First-principles data

| Crystal | Symmetry | expt. | Theory | Remark | top zone-centre optical mode [cm⁻¹] |
|---|---|---|---|---|---|
| monoclinic zirconium tungstate (ZrW2O8) | C2/m | ZrW2O8 (P213): highest zone-centre phonon = 1030 cm⁻¹ (powder, 298 K, Raman) | r2SCAN+rVV10 | without LO-TO splitting | 1014 |
| antifluorite K2ReBr6 | Fm-3m | - | r2SCAN+rVV10 | has imaginary modes; without LO-TO splitting | 222 |
| triclinic LiCrMo2O8 | P-1 | - | r2SCAN+U | without LO-TO splitting | 994 |
| K2SrP2O6 | C2/m | - | r²SCAN | without LO-TO splitting | 1077 |